C<sub>5</sub>H<sub>5</sub>Cs (Pnma) was studied in r2SCAN+rVV10 (remark: without LO-TO splitting), where its highest Γ-point phonon frequency equals 3215 cm^-1. Positive charge carriers (holes) in CsZn₂(BO₃)Cl₂ (R32, #155) was studied in HSE06 + spin-orbit coupling, where its Seebeck coefficient at 300 K and a carrier concentration of 1e+18 cm⁻³ equals 670 uV/K, its Seebeck coefficient at 300 K and a carrier concentration of 1e+19 cm⁻³ equals 471 uV/K, its Seebeck coefficient at 300 K and a carrier concentration of 1e+20 cm⁻³ equals 274 uV/K and its Seebeck coefficient at 300 K and a carrier concentration of 1e+21 cm⁻³ equals 89 uV/K. Within r2SCAN+rVV10, GeSeS (P2<sub>1</sub>/c) (T/K = 600) is found to have a κ<sub>ph</sub> of 1.2 W/(m K), a lattice thermal conductivity without isotope scattering of 1.2 W/(m K), a lattice thermal conductivity of a polycrystal with 100 nm grains of 1.0 W/(m K), a thermal diffusivity of the lattice of 0.78 mm²/s, a heat capacity at constant volume (C<sub>v</sub>) of 1.57 MJ/(m³ K) and a heat-capacity-weighted anharmonic linewidth (% of frequency) of 2.8. Within HSE06 + spin-orbit coupling, negative charge carriers (e⁻) in GaNbF<sub>6</sub> (R-3) (remark: The electrons are so heavy that they may hop rather than move in bands, which the calculation assumes) is found to have a Seebeck coefficient at 900 K and a carrier concentration of 1e+18 cm⁻³ of -865 uV/K, a Seebeck coefficient at 900 K and a carrier concentration of 1e+19 cm⁻³ of -666 uV/K, a Seebeck coefficient at 900 K and a carrier concentration of 1e+20 cm⁻³ of -468 uV/K and a Seebeck coefficient at 900 K and a carrier concentration of 1e+21 cm⁻³ of -268 uV/K. The Sn 3d core level of Ag2ZnSnS4 (I-42m) (reference: white tin, in space group 141) was studied in r2SCAN meta-GGA, where its binding energy below the valence band edge equals 486.15 eV, its shift in binding energy equals 1.25 eV, its initial-state contribution to the core-level shift equals 0.35 eV and its screening contribution to the core-level shift equals 0.90 eV. Within r2SCAN meta-GGA, Zn<sub>2</sub>TiF<sub>8</sub> (C2/m) is found to have an average on-site force constant of Zn of 160 N/m, an average on-site force constant of Ti of 486 N/m and an average on-site force constant of F of 128 N/m. Sc<sub>4</sub>As<sub>3</sub>S (Cmmm) was studied in r2SCAN meta-GGA, where its r.m.s. amplitude of vibration of scandium parallel to the a axis at 298 K equals 0.082 angstrom, its √⟨u_b²⟩ of Sc at 298 K equals 0.079 angstrom, its square root of the c-axis mean-square displacement (MSD) of Sc at 298 K equals 0.082 angstrom, its r.m.s. amplitude of vibration of arsenic parallel to the a axis at 298 K equals 0.072 angstrom, its √⟨u_b²⟩ of As at 298 K equals 0.070 angstrom and its square root of the c-axis mean-square displacement (MSD) of As at 298 K equals 0.072 angstrom. Negative charge carriers (e⁻) in Ba<sub>4</sub>Zr<sub>3</sub>TiO<sub>12</sub> (P4/mmm) was studied in HSE06 + spin-orbit coupling, where its Seebeck coefficient at 900 K and a carrier concentration of 1e+18 cm⁻³ equals -567 uV/K, its Seebeck coefficient at 900 K and a carrier concentration of 1e+19 cm⁻³ equals -368 uV/K and its Seebeck coefficient at 900 K and a carrier concentration of 1e+20 cm⁻³ equals -172 uV/K. Within r2SCAN meta-GGA, AgAsSe<sub>2</sub> (R-3m) is found to have an energy above hull (E<sub>hull</sub>) of 69 meV per atom, a cohesive energy of 2.78 eV/atom and a crystal density of 6.59 g/cm³. The O 1s core level of Gd3Al5O12 (Ia-3d) was studied in HSE06 hybrid DFT, where its binding energy below the valence band edge equals 526.55 eV. Within r2SCAN+rVV10, AgNO<sub>2</sub> (Imm2) is found to have an average volume per atom of 13 Å^3/atom. When AgNO2 (Imm2) is measured, the volume is 14.10 Å³/atom (diffraction). Negative charge carriers (e⁻) in BeZnGe<sub>2</sub>As<sub>4</sub> (I-42m) was studied in r2SCAN + spin-orbit coupling (remark: The undoped crystal's own electrons and holes change the coefficient by 10 μV/K or more up to 10¹⁸ per cm³ at 300 K, up to 10¹⁹ at 600 K and up to 10¹⁹ at 900 K, and the second set's often at heavier doping and lower temperature too. Those values hang on the gap, and on giving electrons and holes the same relaxation time. r2SCAN can close a real gap. HSE06 gives these bands a gap of 0.37 eV), where its Seebeck coefficient at 300 K and a carrier concentration of 1e+18 cm⁻³ equals -100 uV/K, its Seebeck coefficient at 300 K and a carrier concentration of 1e+19 cm⁻³ equals -116 uV/K and its Seebeck coefficient at 300 K and a carrier concentration of 1e+20 cm⁻³ equals -38 uV/K.